Computed values

| Formula | Symmetry | Case | measured | Theory | Result |
|---|---|---|---|---|---|
| chromium(II) sulfide (CrS) | P6_3/mmc | - | volume 14.81 Å³/atom (diffraction) | DFT-LDA | volume 12 Å³ per atom |
| As2SeTe2 | R3m | - | - | PBE+D3(BJ) | shear modulus (Hill average) 32.11 GPa; Young's modulus (Hill average) 79.70 GPa; energy relative to the C2/m structure -43.62 meV/atom; Poisson's ratio (Hill average) 0.241 |
| strontium titanate (SrTiO3) | P4mm | - | SrTiO3 (cubic perovskite, Pm-3m): band gap 3.2 eV | DFT (PBE) | calculated band gap 1.9 eV |
| AlGaNAs | Pmm2 | +1.5% biaxial strain in the (001) plane | - | DFT (PBE) | density of states within about 0.2 eV of the Fermi level 0.140 states/eV per atom; energy relative to the unstrained cell 2.531 meV/atom; mean in-plane stress, positive in tension 1.780 GPa |